First-principles data

Task: estimate the DFT (r2SCAN) result for Heusler Rh₂CuSn.
Answer: highest mode slope 2.4 cm-1/GPa, highest mode Gruneisen parameter 2.30, least Gruneisen parameter of modes from 50 cm-1 2.24 and bulk modulus 199 GPa

Task: estimate the r²SCAN+rVV10 result for hexagonal antiperovskite Ba₃SbN [P6₃/mmc].
Answer: highest mode slope 8.3 cm-1/GPa, highest mode Gruneisen parameter 0.57, least Gruneisen parameter of modes from 50 cm-1 0.44 and bulk modulus 31 GPa

Task: estimate the r²SCAN+rVV10 result for La₃MgBi₅ [P6₃/mcm].
Answer: highest mode slope 7.4 cm-1/GPa, highest mode Gruneisen parameter 1.77, least Gruneisen parameter of modes from 50 cm-1 1.0 and bulk modulus 56 GPa

Task: estimate the r²SCAN+rVV10 result for KSb₂ [C2/m].
Answer: highest mode slope 1.6 cm-1/GPa, highest mode Gruneisen parameter 0.19, least Gruneisen parameter of modes from 50 cm-1 0.0 and bulk modulus 21 GPa

Task: estimate the DFT (r2SCAN) result for barytocalcite barium calcium carbonate.
Answer: highest mode slope 5.8 cm-1/GPa, highest mode Gruneisen parameter 0.23, least Gruneisen parameter of modes from 50 cm-1 -0.2 and bulk modulus 60 GPa
Measurements on BaCa(CO3)2 (P21/m) find a bulk modulus of 57 GPa (barytocalcite, monoclinic, single crystal, 300 K, high-pressure single-crystal and powder XRD).

Q: What does r²SCAN+rVV10 give for WMo₃Se₈ [P6̄m2]?
A: The highest mode slope is 2.2 cm-1/GPa, the highest mode Gruneisen parameter is 0.24, the least Gruneisen parameter of modes from 50 cm-1 is 0.19 and the bulk modulus is 39 GPa.

Task: estimate the DFT (r2SCAN) result for AlF₃ (aluminum trifluoride) [P4/mbm].
Answer: highest mode slope 9.2 cm-1/GPa, highest mode Gruneisen parameter 1.43, least Gruneisen parameter of modes from 50 cm-1 -1.9 and bulk modulus 119 GPa
As measured, AlF3 (R-3c) has a bulk modulus of 53.06 GPa (powder, 295 K, diamond-anvil X-ray diffraction).

Q: What does DFT (r2SCAN) give for Y6IrO12 [R-3]?
A: The highest mode slope is 4.8 cm-1/GPa, the highest mode Gruneisen parameter is 1.05, the least Gruneisen parameter of modes from 50 cm-1 is 0.9 and the bulk modulus is 155 GPa.